DFT results

Crystal; Space group; Case; Functional; Remark; Atomic volume [A^3/atom]; experimental value
rhombohedral Ga2Al5As5Bi2; #160; -; PBEsol; -; 25; -
cubic BiHgSrK; #216; -; r²SCAN+D3(BJ); -; 33; -
orthorhombic ordered YSc0.5In0.5N2; #65; biaxially strained by +1.2% in the (001) plane; TM; -; 14; -
tetragonal Cs2Ca2SbBi; #99; -; PBEsol+D3(BJ); -; 40; -
Ni2CuAl; P4/mmm; -; LDA; -; 11; -
cubic InPd; #198; -; HSE06; -; 18; -
hexagonal InMg2N; #194; -; rMS-RPBEl; -; 17; -
triclinic ordered Al0.75Ga0.25O; #1; -2.4% [001] uniaxial strain; PBEsol; -; 15; -
tetragonal InAu6; #123; -; r2SCAN; -; 19; -
orthorhombic CuTa5; #65; -; PBEsol; -; 17; -
cubic mercury(II) telluride; #216; -; B3PW91; -; 36; volume = 34.01 Å³/atom (diffraction)
cubic Co3Cr; #221; -; PBEsol; doubtful; 10; -
RbAgS; P-6m2; -; PBEsol; -; 26; -
chalcopyrite BeGeN2; -; biaxially strained by +0.8% in the (001) plane; TM; -; 9; -
hexagonal ZrSSe; #186; -; r²SCAN+D3(BJ); -; 24; -
B2 nickel monoaluminide; #221; -; LDA; -; 11; volume = 11.96 Å³/atom (diffraction)
trigonal VTiHfN3; #156; biaxially strained by +0.8% in the (0001) plane; HSE06; -; 10; -
rhombohedral InCdPSe; #160; -; r2SCAN; -; 27; -
rhombohedral ordered Zr0.5Hf0.5C; #160; -; PBEsol0; -; 16; -
BeHF; I212121; -2% biaxial strain in the (100) plane; rVV10; -; 10; -
rhombohedral TlKGe2Br6; #146; -; MACE-MPA-0 (machine-learned potential); -; 39; -
monoclinic Cd4Hg2TeSSe4; #8; -; HSE03; -; 30; -
rhombohedral AgBi2Sc3Se8; #160; -; BEEF-vdW; -; 29; -
tetragonal Co2LuGe2; #139; -1.5% [001] uniaxial strain; PBEsol; -; 15; -